Calculated properties

Hg5Se4Te (I-4m2); r2SCAN+D4 (remark: without LO-TO splitting); highest-frequency Γ mode without LO–TO splitting: 164 cm-1
cubic SrTiO3 (Pm-3m); SCAN (remark: without LO-TO splitting); highest-frequency Γ mode without LO–TO splitting: 548 cm-1 [measured: highest zone-centre phonon 546 cm⁻¹ (cubic perovskite, earlier experimental reports)]
CeRhCd2In3 (P-4m2); PET-OMat-S (machine-learned potential) (remark: without LO-TO splitting); highest-frequency Γ mode without LO–TO splitting: 180 cm-1
ordered Sb2S0.5Te2.5 (Pm); PET-OMat-S+D3(BJ) (machine-learned potential) (remark: without LO-TO splitting); highest-frequency Γ mode without LO–TO splitting: 218 cm-1
MgSnZn2O4 (P-42m); DFT (PBE) (remark: without LO-TO splitting); highest-frequency Γ mode without LO–TO splitting: 452 cm-1
ordered Mg0.5Zn0.5O (P3m1); DFT-LDA (remark: without LO-TO splitting); highest-frequency Γ mode without LO–TO splitting: 560 cm-1
ordered W0.5Mo0.5 (Cmmm); CHGNet 0.3.0 (machine-learned potential) (remark: without LO-TO splitting); highest-frequency Γ mode without LO–TO splitting: 163 cm-1
TiWAs2 (Imm2), biaxial ε∥ = -1%, (010) plane; optB88-vdW (remark: without LO-TO splitting); highest-frequency Γ mode without LO–TO splitting: 322 cm-1
B3 ZnO, biaxial ε∥ = -1.5%, (111) plane; PET-OMat-S (machine-learned potential) (remark: without LO-TO splitting); highest-frequency Γ mode without LO–TO splitting: 378 cm-1 [measured: ZnO (P63mc): highest zone-centre phonon 552 cm⁻¹ (the silent B1 mode, at 10 K, by inelastic neutron scattering, on a single crystal)]
beta1-Ni3Si, biaxial ε∥ = +2.4%, (111) plane; DFT (PBEsol) (remark: without LO-TO splitting); highest-frequency Γ mode without LO–TO splitting: 321 cm-1
Pb3Zr2O7 (I4/mmm); MACE-MPA-0 (machine-learned potential) (remark: without LO-TO splitting); highest-frequency Γ mode without LO–TO splitting: 695 cm-1
rock-salt RbCl (Fm-3m), -3% biaxial strain in the (001) plane; DFT (PBEsol) (remark: without LO-TO splitting); highest-frequency Γ mode without LO–TO splitting: 143 cm-1 [measured: RbCl (Fm-3m): highest zone-centre phonon 118 cm⁻¹ (film, far-infrared transmission)]
WSiC2 (P3m1); PET-MAD-S 1.6 (machine-learned potential) (remark: without LO-TO splitting); highest-frequency Γ mode without LO–TO splitting: 821 cm-1
hexagonal La2O3 (P-3m1); r2SCAN meta-GGA (remark: without LO-TO splitting); highest-frequency Γ mode without LO–TO splitting: 441 cm-1 [measured: highest zone-centre phonon 408 cm⁻¹ (single crystal, Raman spectroscopy)]
MgIn (Pm-3m); r2SCAN meta-GGA (remark: without LO-TO splitting); highest-frequency Γ mode without LO–TO splitting: 179 cm-1
MgGeN2 (P3m1); SevenNet-l3i5 (machine-learned potential) (remark: without LO-TO splitting); highest-frequency Γ mode without LO–TO splitting: 778 cm-1